Formula & Symmetry & Case & Method & Remark & Result & measured \\
\hline
YTaN2O & No. 26 & - & r2SCAN+rVV10 & doubtful & conduction-band effective mass 1.06 mₑ & - \\
RbSnBi & No. 186 & - & N12 & - & c44 10.96 GPa; polycrystalline Poisson's ratio ν (Hill average) 0.256; speed of sound (longitudinal, polycrystalline) 2.418 km s⁻¹; transverse acoustic velocity vT in polycrystalline form 1.386 km s⁻¹; ΘD (elastic) 132.5 K & - \\
Sb2Te3 & No. 164 & uniaxially strained by +1% along [1-100] & CHGNet 0.3.0+D3(BJ) (machine-learned potential) & - & cell volume per atom 31.5 A^3/atom & unstrained Sb2Te3 (R-3m): volume 31.24 Å³/atom (diffraction) \\
Cs3RhF6 & No. 148 & - & DFT-HSE06 & - & ΔHf -2.54 eV per atom & - \\
BaNi2Sb2 & No. 139 & - & SevenNet-0 (machine-learned potential) & - & cell volume per atom 23.6 A^3/atom & - \\
CdB2O4 & No. 66 & - & DFT-PBEsol & - & Hill shear modulus 58.12 GPa; E_VRH 151.8 GPa; median optical transition energy 11.49 eV; polycrystalline Poisson's ratio ν (Hill average) 0.306; speed of sound (longitudinal, polycrystalline) 6.454 km s⁻¹ & - \\
V4Mn5 & No. 139 & shear strain of +1.5% between the [001] and [100] directions & DFT-PBEsol & - & electronic DOS in a window of about ±0.2 eV centered on the Fermi energy 0.973 states/eV per atom; total energy per atom referenced to zero strain 0.731 meV per atom; shear stress 1.368 GPa & - \\
Al4Te3O3 & No. 8 & - & DFT-HSE06 & - & density ρ 4.151 g/cm^3; mean nearest-neighbor separation 2.048 angstrom; a-axis lattice constant 10.79 angstrom; unit cell dimension b 6.873 angstrom; unit-cell parameter c 6.680 angstrom; angle β between the conventional lattice vectors a and c 119.5 deg & - \\